LiBa$_{2}$Cu [P6$_{3}$/mmc] by vdW-DF-cx -> volumetric mass density 3.91 g/cm^3, electronic DOS g(E$_{F}$) 0.50 per eV per atom
Zr$_{2}$TiN [Immm], dilute V solute by r²SCAN -> solution enthalpy ΔH$_{sol}$ of vanadium 0.39 eV, dissolution energy of vanadium at saturation 0.39 eV, V impurity relaxation volume Ω$_{rel}$ -2.6 Å³
CoNi$_{3}$Si$_{4}$ [Pm], dilute Mn solute by r²SCAN -> solution enthalpy ΔH$_{sol}$ of manganese 0.05 eV, dissolution energy of manganese at saturation 0.68 eV, Mn impurity relaxation volume Ω$_{rel}$ 2.3 Å³
Ta$_{2}$Pd$_{9}$Ag [P4/mmm] by r²SCAN -> volumetric mass density 12.90 g/cm^3, energy above the lowest-energy combination of other phases -6 meV atom⁻¹, cohesive energy per atom 5.03 eV atom⁻¹, electronic DOS g(E$_{F}$) 0.21 per eV per atom
Mo$_{2}$Ni$_{3}$Si [P6$_{3}$/mmc], (11$\bar{2}$1) face by r²SCAN -> γ$_{surf}$ 2.97 J m-2
RhPd$_{15}$B$_{8}$ [Cm] by r²SCAN -> average volume per atom 12.6 Å³ per atom
TlV$_{5}$Se$_{8}$ [Cm] by r2SCAN+rVV10 -> average volume per atom 20.7 Å³ per atom [measured: TlV5Se8 (C2/m): volume 19.62 Å³/atom (diffraction)]
Ba$_{5}$P$_{2}$O$_{2}$ [Ima2] by r²SCAN -> average volume per atom 31.2 Å³ per atom
BaGa$_{12}$O$_{19}$ [P6$_{3}$mc] by HSE06 -> average volume per atom 10.5 Å³ per atom
α-LiPrW$_{2}$O$_{8}$ by HSE06 (remark: 4f levels left out) -> calculated band gap 4.99 eV
Al$_{5}$Sb$_{3}$Te$_{3}$ [Pmm2], (132) face by r2SCAN+rVV10 -> γ$_{surf}$ 0.65 J m-2
Y$_{3}$BiTe$_{2}$ [P$\bar{3}$m1] by r2SCAN+rVV10 -> calculated band gap 0.00 eV